{"formula": "orthorhombic ordered LaRhSi0.5Ge0.5N", "sg": "Imma, #74", "case": "at a pressure of 7.5 GPa", "xc": "MACE-MPA-0 (machine-learned potential)", "volume [Å³/atom]": 16}
{"formula": "In2AlAsN4", "sg": "Pm", "xc": "DFT (PBEsol)", "volume [Å³/atom]": 14}
{"formula": "beta-tellurium(VI) oxide", "case": "-1.6% strain applied along the [0001] axis", "xc": "SG4", "volume [Å³/atom]": 12, "lab value": "unstrained TeO3 (R-3c): volume = 11.35 Å³/atom (diffraction)"}
{"formula": "TiTaNiCu2", "sg": "P4/nmm", "case": "-1.2% biaxial strain in the (110) plane", "xc": "r2SCAN meta-GGA", "volume [Å³/atom]": 13}
{"formula": "monoclinic NbTiSr2O6", "sg": "C2/m, #12", "xc": "SOGGA", "volume [Å³/atom]": 12}
{"formula": "orthorhombic Cu2Sr2O5", "sg": "Pbam, #55", "case": "-3% strain applied along the [001] axis", "xc": "DFT (PBEsol)", "volume [Å³/atom]": 12}
{"formula": "tetragonal AlZn4Sc5", "sg": "P4/mmm, #123", "xc": "DFT-LDA", "volume [Å³/atom]": 18}
{"formula": "PbNbNO2", "sg": "P4/mmm", "case": "at 6 GPa", "xc": "MACE-MPA-0 (machine-learned potential)", "volume [Å³/atom]": 14}
{"formula": "rhombohedral Li6UO6 (hexalithium uranate)", "sg": "R-3m, #166", "case": "+1% biaxial strain parallel to (0001)", "xc": "r²SCAN+D4", "volume [Å³/atom]": 12, "lab value": "unstrained Li6UO6 (R-3m): volume = 11.35 Å³/atom (diffraction)"}
{"formula": "orthorhombic ordered Hf0.25Zr0.75Co", "sg": "Pmmm, #47", "xc": "DFT (PBEsol)", "volume [Å³/atom]": 15}
{"formula": "rhombohedral Cd4Ni3", "sg": "R-3m, #166", "xc": "DFT (PBEsol)", "volume [Å³/atom]": 18}
{"formula": "monoclinic C6F4I2", "sg": "P2_1/c, #14", "case": "-2% biaxial strain parallel to (001)", "xc": "r²SCAN+D3(BJ)", "volume [Å³/atom]": 18, "lab value": "unstrained C6F4I2 (P21/c): volume = 17.39 Å³/atom (180 K, diffraction)"}
{"formula": "β-divanadium pentoxide", "xc": "r²SCAN+D3(BJ)", "volume [Å³/atom]": 11, "lab value": "V2O5 (Pmmn): volume = 12.65 Å³/atom (diffraction)"}
{"formula": "TaWV2S8", "sg": "P3m1", "xc": "rVV10", "volume [Å³/atom]": 19}
{"formula": "tetragonal Ga3Cu3SiSe8", "sg": "P-4, #81", "xc": "HSE06 hybrid DFT", "volume [Å³/atom]": 23}
{"formula": "tetragonal ZnPd3Sc2Si4", "sg": "P-4m2, #115", "xc": "DFT (PBEsol)", "volume [Å³/atom]": 16}